Calculations on AcAgPo2 [R-3m, #166] with HSE06 hybrid DFT yield a calculated band gap of 1.19 eV.

With r2SCAN+rVV10, we obtain for CuS3Se [P1, #1] a density of 3.67 g/cm³, an energy above competing phases of 44 meV/atom, a cohesive energy of 3.30 eV/atom and a states at Fermi level of 0.26 per eV per atom.

With r2SCAN meta-GGA, we obtain for CoMn2Y [R-3m, #166] (remark: the magnetic order is undecided) a net moment of 0.00 μB/atom.

With r2SCAN+rVV10, we obtain for Sc5Sb3Te12 [C2/m] (no spin) a volume of 31.2 Å³/atom.

With r2SCAN+rVV10, we obtain for PtTa2Te5 [Cmcm, #63] (ISPIN = 1) a density of 8.99 g/cm³, a cohesive energy of 4.85 eV/atom and a states at Fermi level of 0.16 per eV per atom.

With r2SCAN meta-GGA, we obtain for MgPd8Pt71 [P4/m, #83] a volume of 15.2 Å³/atom.

Calculations on SmTc2Si2 [I4/mmm] (no spin) with r2SCAN meta-GGA yield a volume of 17.4 Å³/atom.

With r2SCAN meta-GGA, we obtain for CeMnNi4 [F-43m, #216] a density of 8.64 g/cm³, an energy above competing phases of 6 meV/atom, a cohesive energy of 4.61 eV/atom and a states at Fermi level of 0.45 per eV per atom.

Calculations on AsB6 [Pmna, #53] with the RPA on formation and cohesion (on r2SCAN's orbitals) yield a cohesive energy by the RPA of 5.24 eV per atom and a formation energy by the RPA of -0.04 eV per atom.

Calculations on SrZn2AsP [Pnma] with r2SCAN meta-GGA yield a calculated band gap of 0.83 eV.

Calculations on CaSn2 [R-3m, #166] with r2SCAN+rVV10 yield a net moment of 0.00 μB/atom.

Calculations on Lu2CuFeO5 [Pmn21] with r2SCAN+U yield a net moment of 0.00 μB/atom.

Calculations on Ga2IrO5 [C2/m, #12] with r2SCAN meta-GGA (remark: the magnetic order is undecided) yield a net moment of 0.01 μB/atom.

With r2SCAN meta-GGA, we obtain for Fe5Rh8Si3 [Pm-3m] an energy of formation of -0.46 eV/atom.

With r2SCAN+rVV10, we obtain for AlB23Si5 [P1, #1] a density of 2.44 g/cm³ and a cohesive energy of 5.98 eV/atom.

With r2SCAN meta-GGA, we obtain for a (130) slab of CNbV2 [Cmcm, #63] a work function of 4.40 eV.

With r2SCAN+rVV10, we obtain for Bi2CMg5 [C2/c, #15] a density of 4.97 g/cm³, an energy above competing phases of 23 meV/atom and a cohesive energy of 2.91 eV/atom.

With r2SCAN+rVV10, we obtain for YAlAs2 [Pnma] a volume of 24.8 Å³/atom.

Calculations on GaHfO6Sb [P4_2nm, #102] with r2SCAN+rVV10 yield a density of 7.60 g/cm³, an energy above competing phases of 39 meV/atom and a cohesive energy of 5.79 eV/atom.

When B (Pnnm) is measured, the band gap is 2.1 eV (near-infrared and optical absorption edge). Calculations on B [Pnnm, #58] with HSE06 hybrid DFT yield a calculated band gap of 2.21 eV.

Experimentally, Li2S (Fm-3m) has a formation enthalpy of -106.9 kcal/mol (298 K). Calculations on antifluorite Li2S [Fm-3m] with r2SCAN meta-GGA yield an energy of formation of -1.51 eV/atom.

With r2SCAN meta-GGA, we obtain for Co6PtRh [P-6m2, #187] a bulk modulus of 229 GPa.

With diffusion Monte Carlo on cohesion (with LDA's fixed nodes, against r2SCAN), we obtain for Y2Zr4O11 [C2/m] a correction by diffusion Monte Carlo to the cohesive energy of 0.13 eV per atom.

Calculations on the (210) surface of LiMn2Ga [Fm-3m] with r2SCAN meta-GGA yield a surface energy of 1.43 J/m2.